Compound & Space group & Case & Method & Theoretical E_gap [eV] & lab value \\
\hline
ZrTa2SnSe8 & P2/m & [010] axis strained uniaxially by +2% & r²SCAN+rVV10 & 0.0 & - \\
Hf2CBi & P63/mmc & - & optPBE-vdW & 0.0 & - \\
MnPd2Pt9 & P4/mmm & - & DFT-HSE06 & 0.0 & - \\
AuCu3 & I4/mmm & +1.5% uniaxial strain along [001] & DFT-PBEsol & 0.0 & unstrained AuCu3 (Fm-3m): band gap = 0 eV (a metal, no gap) \\
Lu2Zn3Si & Fmmm & - & DFT-PBEsol & 0.0 & - \\
Pd2AgCu2In & P-6m2 & - & optB88-vdW & 0.0 & - \\
AuPd2CoSn2 & P3m1 & - & DFT-HSE06 & 0.0 & - \\
Ti2W5 & Fmmm & (001) in-plane biaxial strain of -2.25% & DFT-PBEsol & 0.0 & - \\
In2AlPAs2 & P3m1 & at 3 GPa & HSE12s & 1.5 & - \\
ZrNAt & Pmmn & - & B3PW91 & 2.0 & - \\
Cu2ZnSiS4 & Pmn21 & - & DFT-HSE06 & 2.7 & band gap = 3.25 eV (orthorhombic, wurtzite-derived) \\
Zr2Co3Ni & R-3m & +1.5% (10-10) biaxial strain, out-of-plane dimension fixed & DFT-HSE06 & 0.0 & - \\
MgTe & Fm-3m & -0.5% uniaxial strain along [001] & mBEEF & 0.9 & unstrained MgTe (F-43m): band gap = 3.5 eV (quoted in the Experimental column of Table 1) \\
Ca2Ge3O8 & C2/m & - & WC & 3.1 & - \\
TaNb3As2P2 & Cm & +2.25% (001) biaxial strain, out-of-plane dimension fixed & HSEsol & 0.0 & - \\
Ag2FeSnS4 & Fmm2 & +2% (001) biaxial strain, out-of-plane dimension fixed & HSEsol & 1.3 & - \\